FeCoPtNi in Pmmm, +1.5% shear strain between [010] and [100] by WC -> magnetic moment 1.38 μ_B/atom [expt.: unstrained Fe0.25Co0.25Ni0.25Pt0.25 (alloy, Fm-3m): saturation moment per atom 1.456 μB (50 K, isothermal magnetization curve)]
TaTiO4 in Pmmm by SCAN -> magnetic moment 0.10 μ_B/atom
FeMnNi6 in P4/mmm by WC -> magnetic moment 1.22 μ_B/atom
VOF in P21/c by DFT (PBE) -> magnetic moment 0.67 μ_B/atom
Hf2NbO8V in Cmm2 by DFT (PBE) -> magnetic moment 0.17 μ_B/atom
MgNa2O7V2 in P-421m by r2SCAN meta-GGA -> magnetic moment 0.00 μ_B/atom
NiPt in P-6m2, +3.6% uniaxial strain along [0001], other dimensions held by DFT (PBEsol) -> magnetic moment 0.54 μ_B/atom [expt.: unstrained Ni0.5Pt0.5 (alloy, Fm-3m): saturation moment per atom 0.22 μB (average moment per atom)]
CdF9Ni2Rb3 in P4/mmm by r2SCAN meta-GGA -> magnetic moment 0.00 μ_B/atom
nickel (Ni), spins ferromagnetic by r2SCAN meta-GGA -> magnetic moment 0.73 μ_B/atom [expt.: Ni (Fm-3m): saturation moment per atom 0.605 μB (absolute saturation)]
Au4MnO4 in I-42m, +1.5% uniaxial strain along [001] by PBE+rVV10L -> magnetic moment 0.08 μ_B/atom
MnNi2Zn in Pmmm by r²SCAN+rVV10 -> magnetic moment 1.18 μ_B/atom
BiVAs2Cl2 in Pm by PBE+D3(BJ) -> magnetic moment 0.30 μ_B/atom
Fe4O9Sb2 in Cc by r2SCAN meta-GGA -> magnetic moment 1.07 μ_B/atom
RbMnSn3O8 in Cm by r2SCAN meta-GGA -> magnetic moment 0.31 μ_B/atom
MoReTe4 in P-6m2, at 2 GPa by rVV10 -> magnetic moment 0.09 μ_B/atom
CrF6Rb3 in I4/mmm by DFT (PBEsol) -> magnetic moment 0.30 μ_B/atom